DFT results

| formula | space group | theory | remark | atomic volume [Å3/atom] | measured |
|---|---|---|---|---|---|
| NaFe$_{2}$O$_{3}$ | P-3m1 | MACE-MPA-0 (machine-learned potential) | not the ground state | 11 | volume = 10.42 Å³/atom (diffraction) |
| TaVC$_{2}$ | P4/mmm | DFT-PBE | - | 10 | - |